| Crystal | Symmetry | Case | experimental value | Functional | Result |
|---|---|---|---|---|---|
| YbSbO4 | I41md | - | - | HSE06 hybrid DFT | site magnetic moment (max.) 0.98 μ_B; μ0M 0.15 T; magnetic energy difference ΔE = E_other − EFM (lowest-energy other order) 125 meV per magnetic atom |
| Cr2O3 | Immm | - | Cr2O3 (R-3c): formation enthalpy -1139.7 kJ/mol (298 K) | r²SCAN+U | enthalpy of formation -2.31 eV atom⁻¹ |
| SmPdSb2 | P4/nmm | - | - | r2SCAN meta-GGA | calculated density 8.54 g/cm³; energy above the convex hull of competing phases 40 meV/atom; D(EF) 0.60 per eV per atom |
| InAl3Te6 | P1 | - | - | HSE06 hybrid DFT | calculated band-gap energy 1.79 eV |
| Y3ScO6 | P21/m | - | - | r2SCAN meta-GGA | enthalpy of formation -3.80 eV atom⁻¹ |
| MnF2·H2O | Amm2 | - | - | r²SCAN+U+rVV10 | mean atomic volume 10.0 Å3/atom |
| Bi4Te3Se3 | Pmn21 | - | - | r²SCAN+rVV10 | enthalpy of formation -0.31 eV atom⁻¹ |
| VSi | Pnma | no spin | - | r2SCAN meta-GGA | calculated density 4.73 g/cm³; E_coh 4.89 eV atom⁻¹; D(EF) 0.81 per eV per atom |
| RbXeF5 | Cmc21 | - | - | r2SCAN meta-GGA | calculated density 3.46 g/cm³; energy above the convex hull of competing phases 42 meV/atom; E_coh 2.11 eV atom⁻¹ |
| Na2MoO4 | I-42d | - | Na2MoO4 (Fd-3m): volume 13.50 Å³/atom (298 K, diffraction) | r2SCAN meta-GGA | mean atomic volume 16.7 Å3/atom |
| TbFeH3 | Pm-3m | without spin polarization | - | DFT (PBE) | mean atomic volume 8.7 Å3/atom |
| Th2IrN2 | I4/mmm | - | - | r2SCAN meta-GGA | mean atomic volume 19.6 Å3/atom |
| Sc2TcO5 | P42/m | - | - | r2SCAN meta-GGA | mean atomic volume 11.5 Å3/atom |
| RbAuAs2 | Cmce | - | - | r²SCAN+rVV10 | total magnetic moment per atom 0.00 μ_B/atom |
| La2MgBe2O6 | R-3m | - | - | DD-r²SCANH with spin-orbit coupling | offset of the lowest direct gap above the band gap computed with DD-r²SCANH 0.00 eV |
| Cu2MgSiTe4 | P-42m | - | - | HSEsol | total magnetic moment per atom 0.00 μ_B/atom |
| AuBS2 | Ibam | - | - | HSEsol | mean atomic volume 18.2 Å3/atom |
| MnVSe2 | R-3m | - | - | r2SCAN meta-GGA | mean atomic volume 19.4 Å3/atom |
| NbMoO2F4 | Imm2 | - | - | r²SCAN+U | site magnetic moment (max.) 1.63 μ_B; μ0M 0.00 T; magnetic energy difference ΔE = E_other − EFM (lowest-energy other order) -18.6 meV per magnetic atom |
| Y3HgGa5 | P-62m | no spin | - | r2SCAN meta-GGA | mean atomic volume 21.5 Å3/atom |
| V3O5F | Pmn21 | - | - | r²SCAN+U+rVV10 | enthalpy of formation -2.62 eV atom⁻¹ |
| NaAlI2Cl2 | P3121 | - | - | DFT (PBE) | mean atomic volume 41.7 Å3/atom |
| YbLu2Te4 | R-3m | - | - | r²SCAN+rVV10 | enthalpy of formation -1.58 eV atom⁻¹ |
| SrAgP | P63/mmc | temperature: 300 | - | Boltzmann equation in PET-MAD, on a structure that the potential relaxed and DFT didn't | κC/(κP + κC) at 300 K (phonon BTE, ML potential) 2 %; τ_4ph⁻¹/τ_tot⁻¹ for heat-carrying phonons at T = 300 K (machine-learned potential, Boltzmann equation) 12 %; MLIP-BTE mean free path Λ50 at 50% thermal conductivity accumulation at 300 K 16.5 nm |
| Cs2Ni3Sn5Bi2 | P6/mmm | - | - | a learned potential, which relaxed it where DFT didn't | MLIP-relaxed volume 29.81 Å3/atom; formation energy from geometry optimization with a machine learning interatomic potential alone -0.282 eV atom⁻¹; MLIP E_hull (MLIP-relaxed structure) 58 meV/atom |
| half-Heusler TiNiSi | - | compare: structure | - | PBEsol against the same structure | ΔE (PBEsol) with respect to the trial's reported lower-lying structure 94 meV/atom |
| AgAl5S8 | F-43m | - | - | HSE06 hybrid DFT | calculated band-gap energy 2.39 eV |
| Nb2Ni3CdSn3 | Imm2 | - | - | r2SCAN meta-GGA | enthalpy of formation -0.25 eV atom⁻¹ |
| HfZrBr4 | P-6m2 | - | - | r²SCAN+rVV10 | enthalpy of formation -1.42 eV atom⁻¹ |
| TaN | P-62m | - | - | r2SCAN meta-GGA | total magnetic moment per atom 0.00 μ_B/atom |
| Cu3NbTe2Se2 | Cmm2 | - | - | HSE06 hybrid DFT | calculated smallest direct gap 2.19 eV |
| Cs2LiInF6 | Fm-3m | - | - | PBE0 | total magnetic moment per atom 0.00 μ_B/atom |